## PbGeTeO6 (P-6c2)
DFT-r2SCAN results
volume: 13.7 Å³/atom

## cadmium vanadium oxide (CdV₂O₄) (Cmcm, no. 63)
DFT-HSE06 results
remark: not the ground state; doubtful: it relaxed to a cell whose proportions differ from the given one's by over 8%
volume: 10.6 Å³/atom
experimental value: CdV2O4 (Fd-3m): volume = 11.74 Å³/atom (diffraction)